Calculated properties

In experiments on CsMnF3 (Pm-3m), the ordered moment is 4.77 μB (for Mn, 10 K, neutron powder diffraction). At the r²SCAN+U level, hexagonal CsMnF3 (P63/mmc) shows a largest magnetic moment from the spin density integrated over an atomic sphere of 4.29 Bohr magnetons, a mean spin splitting ⟨ΔE_s⟩ of the filled bands (topmost 1 eV) of 0.000 eV, a splitting between spin-up and spin-down bands averaged over the bottom 1 eV of empty states of 0.005 eV and a relative energy of the lowest-lying non-altermagnetic spin structure (lowest altermagnet taken as zero) of 1.4 meV per magnetic atom.
In experiments on SrMnO3 (Pm-3m), the ordered moment is 2.6 μB (cubic, for Mn, 77 K). At the r²SCAN+U level, cubic SrMnO3 (strontium manganese oxide) (Pm-3m, #221) shows a largest magnetic moment from the spin density integrated over an atomic sphere of 2.51 Bohr magnetons.
At the r²SCAN+U level, tetragonal Ba2CaCr2O6 (barium calcium chromium oxide) (I4/mmm, #139) shows a largest magnetic moment from the spin density integrated over an atomic sphere of 2.34 Bohr magnetons.
At the r²SCAN+rVV10 level, YbSbI6 (C2) shows a largest magnetic moment from the spin density integrated over an atomic sphere of 0.60 Bohr magnetons.
According to DFT-r2SCAN, monoclinic BaCmF5 (C2/c, #15) has a largest magnetic moment from the spin density integrated over an atomic sphere of 6.45 Bohr magnetons.
At the r²SCAN+rVV10 level, monoclinic Mn(C4H4N2)2(SeCN)2 (C2/m, #12) shows a largest magnetic moment from the spin density integrated over an atomic sphere of 4.10 Bohr magnetons.
At the DFT-r2SCAN level, hexagonal Co-Zn compound CoZn3 (P63/mmc, #194) shows a largest magnetic moment from the spin density integrated over an atomic sphere of 1.50 Bohr magnetons.
According to DFT-r2SCAN, tetragonal ZnIrTaO6 (zinc iridium tantalum oxide) (P42nm, #102) has a largest magnetic moment from the spin density integrated over an atomic sphere of 0.75 Bohr magnetons and a relative energy of the lowest-lying non-altermagnetic spin structure (lowest altermagnet taken as zero) of -30 meV per magnetic atom.
At the DFT-r2SCAN level, CaV2Ga4 (I4/mmm) shows a largest magnetic moment from the spin density integrated over an atomic sphere of 2.00 Bohr magnetons.
At the r²SCAN+U level, trigonal Ba3In2NpO9 (barium indium neptunium oxide) (P-3m1, #164) shows a largest magnetic moment from the spin density integrated over an atomic sphere of 1.05 Bohr magnetons.
According to DFT-r2SCAN, orthorhombic LiPaVS4 (lithium protactinium vanadium sulfide) (Imma, #74) has a largest magnetic moment from the spin density integrated over an atomic sphere of 2.17 Bohr magnetons, a mean spin splitting ⟨ΔE_s⟩ of the filled bands (topmost 1 eV) of 0.043 eV, a splitting between spin-up and spin-down bands averaged over the bottom 1 eV of empty states of 0.023 eV and a relative energy of the lowest-lying non-altermagnetic spin structure (lowest altermagnet taken as zero) of 2.1 meV per magnetic atom.
According to r²SCAN+U, RbV2MoO8 (P-1) has a largest magnetic moment from the spin density integrated over an atomic sphere of 0.49 Bohr magnetons.
At the DFT-r2SCAN level, monoclinic Rb3NaIr2O8 (rubidium sodium iridium oxide) (C2/m, #12) shows a largest magnetic moment from the spin density integrated over an atomic sphere of 0.31 Bohr magnetons.
According to r²SCAN+rVV10, monoclinic Br4CsOOs (C2/m, #12) has a largest magnetic moment from the spin density integrated over an atomic sphere of 0.90 Bohr magnetons.
According to r²SCAN+U, RbNi(CO3)2 (C2/c) has a largest magnetic moment from the spin density integrated over an atomic sphere of 1.66 Bohr magnetons.
At the DFT-r2SCAN level, tetragonal Co-Rh-Pt compound Co2RhPt9 (P4/mmm, #123) shows a largest magnetic moment from the spin density integrated over an atomic sphere of 2.33 Bohr magnetons.
At the DFT-r2SCAN level, Zr3V2Ga6 (Pmmn) shows a largest magnetic moment from the spin density integrated over an atomic sphere of 1.66 Bohr magnetons, a mean spin splitting ⟨ΔE_s⟩ of the filled bands (topmost 1 eV) of 0.044 eV, a splitting between spin-up and spin-down bands averaged over the bottom 1 eV of empty states of 0.075 eV, a maximum spin polarisation of the current of 11 % and a relative energy of the lowest-lying non-altermagnetic spin structure (lowest altermagnet taken as zero) of 17 meV per magnetic atom.
According to r²SCAN+rVV10, rhombohedral Ta3VSe8 (tantalum vanadium selenide) (R-3m, #166) has a largest magnetic moment from the spin density integrated over an atomic sphere of 1.87 Bohr magnetons.
At the DFT-r2SCAN level, monoclinic FeU2S5 (iron uranium sulfide) (C2/c, #15) shows a largest magnetic moment from the spin density integrated over an atomic sphere of 3.41 Bohr magnetons, a mean spin splitting ⟨ΔE_s⟩ of the filled bands (topmost 1 eV) of 0.042 eV, a splitting between spin-up and spin-down bands averaged over the bottom 1 eV of empty states of 0.028 eV and a relative energy of the lowest-lying non-altermagnetic spin structure (lowest altermagnet taken as zero) of 2.8 meV per magnetic atom.
According to r²SCAN+U+rVV10, monoclinic Cl3MoO (P21/c, #14) has a largest magnetic moment from the spin density integrated over an atomic sphere of 0.40 Bohr magnetons and a relative energy of the lowest-lying non-altermagnetic spin structure (lowest altermagnet taken as zero) of -3.0 meV per magnetic atom.
At the r²SCAN+U+rVV10 level, rhombohedral Br8GeMn3 (R-3m, #166) shows a largest magnetic moment from the spin density integrated over an atomic sphere of 4.57 Bohr magnetons.
According to DFT-r2SCAN, PbFCl-type ClGdO has a largest magnetic moment from the spin density integrated over an atomic sphere of 6.86 Bohr magnetons.
According to DFT-r2SCAN, orthorhombic NbMnAs (niobium manganese arsenide) (Pnma, #62) has a largest magnetic moment from the spin density integrated over an atomic sphere of 2.94 Bohr magnetons, a mean spin splitting ⟨ΔE_s⟩ of the filled bands (topmost 1 eV) of 0.076 eV, a splitting between spin-up and spin-down bands averaged over the bottom 1 eV of empty states of 0.071 eV, a maximum spin polarisation of the current of 8 % and a relative energy of the lowest-lying non-altermagnetic spin structure (lowest altermagnet taken as zero) of 13 meV per magnetic atom.
According to DFT-r2SCAN, trigonal FeTi3S6 (iron titanium sulfide) (P-31c, #163) has a largest magnetic moment from the spin density integrated over an atomic sphere of 3.38 Bohr magnetons, a mean spin splitting ⟨ΔE_s⟩ of the filled bands (topmost 1 eV) of 0.023 eV, a splitting between spin-up and spin-down bands averaged over the bottom 1 eV of empty states of 0.014 eV and a relative energy of the lowest-lying non-altermagnetic spin structure (lowest altermagnet taken as zero) of 6.3 meV per magnetic atom.